Calculated properties

DFT-PBE gives tetragonal CaBeGe (calcium beryllium germanide) (P4/nmm, #129) a V/N of 18.8 Å^3/atom.
r2SCANh predicts that rhombohedral nickel(III) oxide (R3̄, #148) has a V/N of 8.9 Å^3/atom.
In experiments on P (Cmce), the volume is 19.03 Å³/atom (293 K, diffraction). optB86b-vdW predicts that P (R-3m) has a V/N of 16.0 Å^3/atom.
r2SCAN+rVV10 gives tetragonal KBa₂GdSe₄ (potassium barium gadolinium selenide) (I4/mmm, #139) a V/N of 32.7 Å^3/atom.
Experimentally, SrAgP (P63/mmc) has a volume of 23.09 Å³/atom (diffraction). DFT-r2SCAN predicts that hexagonal SrAgP (strontium silver phosphide) (P6₃/mmc, #194) has a V/N of 23.3 Å^3/atom.
As measured, RbO2 (I4/mmm) has a volume of 21.23 Å³/atom (diffraction). DFT-PBE predicts that tetragonal RbO2 (I4/mmm) has a V/N of 20.7 Å^3/atom.
DFT-r2SCAN predicts that tetragonal Tl₂SiKrF₆ (I4/mmm, #139) has a V/N of 18.7 Å^3/atom.
DFT-r2SCAN predicts that rhombohedral W₂IrB₆ (tungsten iridium boride) (R3̄m, #166) has a V/N of 9.4 Å^3/atom.
DFT-r2SCAN predicts that UMn2P2 (I4/mmm) has a V/N of 15.9 Å^3/atom.
As measured, Si (Fd-3m) has a volume of 20.02 Å³/atom (298 K, diffraction). DFT-PBE predicts that Si (C2/c) has a V/N of 17.9 Å^3/atom.
r2SCAN+rVV10 gives CdTe2 (Pa-3) a V/N of 30.8 Å^3/atom.
r2SCAN+U gives trigonal Al₂VO₄(PO₄) (P3₁21, #152) a V/N of 14.1 Å^3/atom.
r2SCAN+rVV10 gives rhombohedral MnGeF₆ (R3̄, #148) a V/N of 12.1 Å^3/atom.
In the lab, AgPS3 (C2/m) shows a volume of 21.13 Å³/atom (diffraction). DFT-r2SCAN gives monoclinic AgPS₃ (C2/m, #12) a V/N of 22.3 Å^3/atom.
In the lab, ThZr2F12 (C2/m) shows a volume of 13.59 Å³/atom (293 K, diffraction). PBE0 gives monoclinic ThZr₂F₁₂ (thorium zirconium fluoride) (C2/m, #12) a V/N of 13.7 Å^3/atom.
DFT-r2SCAN predicts that orthorhombic intermetallic SrCoPd₄ (Cmmm, #65) has a V/N of 18.1 Å^3/atom.
r2SCAN+U gives CoSbO4 (P-421m) a V/N of 10.8 Å^3/atom.
r2SCAN+U predicts that tetragonal Mg₄Co₂GeO₈ (I4/mmm, #139) has a V/N of 10.0 Å^3/atom.
DFT-PBE predicts that rhombohedral Cs₃Ag₃P₂ (cesium silver phosphide) (R3̄m, #166) has a V/N of 33.0 Å^3/atom.
r2SCAN+U predicts that orthorhombic Cs₂CrF₄ (cesium chromium fluoride) (Immm, #71) has a V/N of 19.8 Å^3/atom.
DFT-r2SCAN gives cubic intermetallic FeCoRh₂ (Fm3̄m, #225) a V/N of 13.2 Å^3/atom.
DFT-PBE gives Lu2MgGeO6 (P21/c) a V/N of 11.0 Å^3/atom.
Measurements on K2NaInP2 (Ibam) find a volume of 27.34 Å³/atom (diffraction). DFT-r2SCAN predicts that K2NaInP2 (Ibam) has a V/N of 27.4 Å^3/atom.
DFT-r2SCAN predicts that monoclinic Na₃Y₂GaO₆ (sodium yttrium gallium oxide) (C2/m, #12) has a V/N of 12.6 Å^3/atom.